First-principles data

Formula; Space group; System; Method; Result; measured
tetragonal GaAl₂As₂Sb; I-4m2, no. 119; -; PET-OMat-S (machine-learned potential); "G_VRH 33.54 GPa; Young's modulus (Voigt–Reuss–Hill average) 84.12 GPa; second-order elastic constant C11 108.1 GPa; second-order elastic constant C12 21.48 GPa; second-order elastic constant C13 41.58 GPa; second-order elastic constant C33 87.48 GPa"; -
zinc-blende GaP; F-43m; -; PET-OMAD-S (machine-learned potential); "G_VRH 44.90 GPa; Young's modulus (Voigt–Reuss–Hill average) 113.1 GPa; second-order elastic constant C11 118.8 GPa; second-order elastic constant C12 58.07 GPa; second-order elastic constant C44 58.40 GPa; largest normal-mode wavenumber at the simulation cell's Brillouin-zone center 355.4 1/cm"; shear modulus = 55.3 GPa (isotropic average of measured elastic constants), Young's modulus = 140 GPa, C11 = 141.2 GPa (single crystal, 300 K), C12 = 62.03 GPa (zinc blende, 300 K), C44 = 70.5 GPa (single crystal, 298 K)
ScAlN2; R-3m; -; GGA-PBEsol; "G_VRH 160.4 GPa; Young's modulus (Voigt–Reuss–Hill average) 391.3 GPa; second-order elastic constant C11 476.2 GPa; second-order elastic constant C12 127.1 GPa; second-order elastic constant C13 94.61 GPa"; -
tetragonal AlBP₂; P-4m2, no. 115; -; PET-OMAD-S (machine-learned potential); "G_VRH 60.91 GPa; Young's modulus (Voigt–Reuss–Hill average) 154.6 GPa; largest normal-mode wavenumber at the simulation cell's Brillouin-zone center 657.1 1/cm; νH 0.269; aggregate compressional wave velocity VP 8.537 km s⁻¹; polycrystalline transverse sound velocity 4.802 km s⁻¹"; -
cubic Mg₄AgPd₃Sb₄; P-43m, no. 215; -; PET-OMAD-S (machine-learned potential); "G_VRH 27.40 GPa; Young's modulus (Voigt–Reuss–Hill average) 73.57 GPa; largest normal-mode wavenumber at the simulation cell's Brillouin-zone center 227.3 1/cm; ΔE_mix vs. F-43m MgPdSb and F-43m MgAgSb -3.667 meV atom⁻¹; νH 0.342; aggregate compressional wave velocity VP 4.140 km s⁻¹"; -
NbCoCuAl; P4mm; -; MACE-MPA-0 (machine-learned potential); "G_VRH 75.11 GPa; Young's modulus (Voigt–Reuss–Hill average) 195.2 GPa; second-order elastic constant C11 218.1 GPa; second-order elastic constant C12 115.2 GPa; second-order elastic constant C13 131.7 GPa; second-order elastic constant C33 286.0 GPa"; -
trigonal RuIrAgCu; P3m1, no. 156; -; PET-MAD-S 1.6 (machine-learned potential); "G_VRH 86.89 GPa; Young's modulus (Voigt–Reuss–Hill average) 225.2 GPa; second-order elastic constant C11 377.2 GPa; second-order elastic constant C12 137.1 GPa; second-order elastic constant C13 87.90 GPa; second-order elastic constant C33 297.9 GPa"; -
orthorhombic In₂AlNP₂; Imm2, no. 44; -; GGA-PBEsol; "G_VRH 39.04 GPa; Young's modulus (Voigt–Reuss–Hill average) 102.5 GPa; νH 0.312; empirically estimated Vickers hardness 5.895 GPa; aggregate compressional wave velocity VP 5.514 km s⁻¹; polycrystalline transverse sound velocity 2.880 km s⁻¹"; -
rhombohedral LiAsF₆; R-3, no. 148; -; PET-OMAD-S (machine-learned potential); "G_VRH 15.78 GPa; Young's modulus (Voigt–Reuss–Hill average) 35.87 GPa; second-order elastic constant C11 31.78 GPa; second-order elastic constant C12 -1.41 GPa; second-order elastic constant C13 12.41 GPa; second-order elastic constant C33 50.55 GPa"; -
tetragonal RbKH₂; P4/mmm, no. 123; -; PET-OMAD-S (machine-learned potential); "G_VRH 9.85 GPa; Young's modulus (Voigt–Reuss–Hill average) 24.02 GPa; largest normal-mode wavenumber at the simulation cell's Brillouin-zone center 734.0 1/cm; ΔE_mix vs. Fm-3m KH and Fm-3m RbH 8.058 meV atom⁻¹; νH 0.220; aggregate compressional wave velocity VP 3.551 km s⁻¹"; -
NaCl-type RbBr; -; -; GGA-PBEsol; "G_VRH 6.95 GPa; Young's modulus (Voigt–Reuss–Hill average) 17.89 GPa; second-order elastic constant C11 33.57 GPa; second-order elastic constant C12 4.16 GPa; second-order elastic constant C44 3.99 GPa"; shear modulus = 6.46 GPa (rock salt, single crystal, 300 K, Hill average of measured single-crystal constants, ultrasonic pulse), Young's modulus = 16.71 GPa (NaCl structure, polycrystal, 298 K, Voigt-Reuss-Hill average of single-crystal constants, from single-crystal elastic constants), C11 = 31.57 GPa (NaCl structure, single crystal, 298 K, adiabatic, ultrasonic), C12 = 4.672 GPa (NaCl type, single crystal, 298 K), C44 = 3.8 GPa (NaCl type, single crystal, 298 K)
trigonal GeSi₇; P3m1, no. 156; -; PET-OMAD-S (machine-learned potential); "G_VRH 48.39 GPa; Young's modulus (Voigt–Reuss–Hill average) 121.5 GPa; second-order elastic constant C11 150.9 GPa; second-order elastic constant C12 54.49 GPa; second-order elastic constant C13 37.90 GPa; second-order elastic constant C33 184.4 GPa"; -
scheelite-type SrMoO₄; I4₁/a, no. 88; -; PET-OMAD-S (machine-learned potential); "G_VRH 32.34 GPa; Young's modulus (Voigt–Reuss–Hill average) 83.96 GPa; second-order elastic constant C11 115.9 GPa; second-order elastic constant C12 60.38 GPa; second-order elastic constant C13 44.05 GPa; second-order elastic constant C33 99.98 GPa"; shear modulus = 33 GPa, Young's modulus = 87 GPa, C11 = 115.4 GPa (tetragonal), C12 = 62 GPa (ultrasound velocities), C13 = 44.36 GPa (single crystal), C33 = 104 GPa (ultrasound velocities)
rhombohedral Sr₂NH; R-3m, no. 166; +1.2% uniaxial strain parallel to [11-20]; GGA-PBEsol; "G_VRH 31.25 GPa; Young's modulus (Voigt–Reuss–Hill average) 75.54 GPa; ΔE vs. the undeformed cell 0.790 meV atom⁻¹; uniaxial tensile stress (negative in compression) 1.144 GPa; νH 0.209"; -
L21 NbRu₂Al; -; under 9 GPa pressure; PET-OMAD-S (machine-learned potential); "G_VRH 139.0 GPa; Young's modulus (Voigt–Reuss–Hill average) 355.8 GPa; second-order elastic constant C11 454.9 GPa; second-order elastic constant C12 176.8 GPa; second-order elastic constant C44 138.9 GPa; νH 0.280"; -
zinc-blende ZnTe; -; -; GGA-PBEsol; "G_VRH 24.47 GPa; Young's modulus (Voigt–Reuss–Hill average) 63.31 GPa; second-order elastic constant C11 72.22 GPa; second-order elastic constant C12 40.46 GPa; second-order elastic constant C44 32.71 GPa; νH 0.293"; shear modulus = 23 GPa (polycrystal, 298 K), Young's modulus = 60 GPa (polycrystal, 298 K), C11 = 71.3 GPa (cubic), C12 = 40.78 GPa (cubic, single crystal, 298 K), C44 = 31.2 GPa (300 K), Poisson's ratio = 0.3 (isotropic average of measured elastic constants)